Experiment gives CuAlS2 (I-42d) a volume of 18.38 Å³/atom (diffraction). According to HSE06 hybrid DFT, copper aluminum sulfide in P6_3/mmc has a volume of 18.6 Å³ per atom.